According to GGA-PBEsol, trigonal tungsten titanium oxide WTi2O6 (space group P-31m) has a calculated bandgap of 0.00 eV. At the r²SCAN level, ZrIrGa5 (space group P4/mmm) (-2% biaxial strain in the (001) plane) shows a lattice strain perpendicular to the (001) planes of 1.757 %. According to rev-vdW-DF2, monoclinic bismuth iodide BiI2 (space group C2/m) has a calculated bandgap of 0.68 eV. According to PET-OMat-S (machine-learned potential), Ti2HfMoC4 (space group C2/m) (on the lattice of Ti2VMoC4) has a bulk modulus B0 of 382 GPa. According to optB86b-vdW, monoclinic KBrCl6 (space group C2/m) (+4.5% [100]/[010] shear strain) has a calculated bandgap of 1.95 eV. At the r²SCAN+D3(BJ) level, trigonal Hf3SSeTe4 (space group P3m1) (biaxial ε∥ = +0.8%, (0001) plane) shows a calculated bandgap of 0.00 eV. According to GGA-PBEsol, monoclinic Ga7N2P2As3 (space group Cm) (remark: doubtful: the gap is so narrow that the bands may be inverted) has a me* of 0.05 m_0. According to RS-DDH, orthorhombic SiS2 (biaxial ε∥ = -3%, (010) plane) has a calculated direct gap Eg,dir of 5.192 eV. At the GGA-PBEsol level, tetragonal intermetallic MnCu2Ga (space group P4/mmm) (remark: not the ground state; doubtful: it relaxed to a cell whose proportions differ from the given one's by over 8%; without LO-TO splitting) shows a top zone-centre optical mode of 272 1/cm. According to BEEF-vdW, Hf3NbMn4 (space group Pmmm) has a calculated bandgap of 0.00 eV. At the GGA-PBEsol level, cubic vanadium nickel nitride V3NiN (space group Pm-3m) (using the V3PtN cell parameters) shows a bulk modulus B0 of 205 GPa. At the r²SCAN level, trigonal YGeTaO6 (space group P312) (biaxial ε∥ = -3%, (0001) plane) shows an a of 4.951 Å, a lattice parameter c of 5.025 Å, a density of 6.826 g cm⁻³, an average nearest-neighbor distance of 1.938 Å, a shortest O nearest-neighbour distance of 1.884 Å and a largest O–ligand distance in the first coordination shell of 1.971 Å. At the HSE06+D3 level, rhombohedral LaZnGeI (space group R-3m) (+3.6% (0001) biaxial strain, out-of-plane dimension fixed) shows a calculated bandgap of 1.01 eV. According to CHGNet 0.3.0 (machine-learned potential), tetragonal barium copper oxide BaCu2O2 (space group I41/amd) (biaxial ε∥ = +2%, (001) plane) has a volume per atom of 17.3 Å³/atom. Experimentally, unstrained BaCu2O2 (I41/amd) has a volume of 16.48 Å³/atom (diffraction). At the HSE level, orthorhombic intermetallic YCu (space group Cmcm) (using the YAu cell parameters) shows a bulk modulus B0 of 43 GPa. Measurements on unstrained YCu (Pm-3m) find a bulk modulus of 70.1 GPa (single crystal, from measured single-crystal elastic constants). At the GGA-PBEsol level, orthorhombic uranium oxide U3O8 (space group Cmmm) (biaxial ε∥ = +2.25%, (010) plane) shows a volume per atom of 15.4 Å³/atom. Experimentally, unstrained U3O8 (C222) has a volume of 15.08 Å³/atom (diffraction). At the GGA-PBEsol level, trigonal MgHg5S2Te4 (space group P3m1) shows a volume per atom of 31.2 Å³/atom. According to GGA-PBEsol, orthorhombic barium lead zirconium oxide BaPbZr2O6 (space group Amm2) (using the BaPbTi2O6 cell parameters) has a hole effective mass (harmonic mean over directions) of 0.773 m_0. At the r²SCAN level, orthorhombic intermetallic TaWRh4Ni2 (space group Amm2) shows a density of states within about 0.4 eV of the Fermi energy of 0.615 states/eV per atom. According to DD-r²SCANH, orthorhombic C4H12Si (space group Pnma) has a calculated direct gap Eg,dir of 9.560 eV. At the r²SCAN level, rhombohedral indium gallium aluminum phosphide InGa3Al3P7 (space group R3m) shows a stiffness matrix element C13 of 42.12 GPa, a stiffness matrix element C33 of 175.7 GPa, a stiffness matrix element C44 of 44.30 GPa, a Poisson's ratio (Voigt–Reuss–Hill average) of 0.253, an empirical Vickers hardness estimate of 7.618 GPa and a longitudinal sound speed in the polycrystalline material of 6.611 km s⁻¹. At the HSE level, Sn4SSe3 (space group Cmmm) shows a calculated bandgap of 0.00 eV. Measurements on Sn4SSe3 (alloy, Pnma) find a band gap of 0.99 eV (77 K). According to HSE, orthorhombic intermetallic Ba5ZnCd5 (space group Amm2) has a volume per atom of 36.7 Å³/atom. According to r²SCAN, WO3 (space group P-421m) (+1.5% shear strain between [110] and [001]) (remark: doubtful) has a hole effective mass (harmonic mean over directions) of 1.656 m_0. According to SG4, monoclinic Sn4Mg2S3Se3 (space group C2/m) (under 6 GPa) has a density of states within about 0.4 eV of the Fermi energy of 0.088 states/eV per atom. At the HSE level, tetragonal intermetallic CrIr2Ni9 (space group P4/mmm) (using the CrFe2Ni9 cell parameters) shows a density of states within about 0.4 eV of the Fermi energy of 0.405 states/eV per atom, a spin polarization P close to the Fermi level of -29.79 % and a maximum atom-resolved spin moment of 3.288 μB. At the r²SCAN level, orthorhombic intermetallic Hf3Cr2In3 (space group Immm) (antiferromagnetic order between adjacent (001) planes) shows a net magnetization of 0.00 μ_B/atom. According to HSE, cubic rhodium bismuth selenide RhBiSe (space group P213) (+3% (111) biaxial strain, out-of-plane dimension fixed) has a calculated direct gap Eg,dir of 0.992 eV and an average in-plane stress (tensile positive) of 6.922 GPa. At the HSE06+D3(BJ) level, triclinic C3H3N3S3 (space group P-1) (under 2 GPa) shows a lowest optical phonon frequency at Γ (imaginary shown as negative) of 25.29 1/cm. At the LDA level, tetragonal sodium gallium telluride NaGaTe2 (space group I4/mcm) (remark: doubtful: the gap is so narrow that the bands may be crossed or inverted) shows a calculated bandgap of 0.02 eV. At the r²SCAN level, PbGe7SeTe7 (space group Cm) (-3% uniaxial strain along [100]) (remark: doubtful: the cell's symmetry or starting geometry may have kept it from a lower structure) shows a volume per atom of 29.0 Å³/atom. At the r²SCAN level, Hg2Zn4S3Se3 (space group P3m1) shows a hole effective mass (harmonic mean over directions) of 0.301 m_0.